DFT results

Measurements on Mg3As2 (Pn-3m) find a volume of 22.70 Å³/atom (diffraction). We ran GGA-PBEsol on trigonal Mg3As2 and found that its V/N is 21.0 Å^3/atom.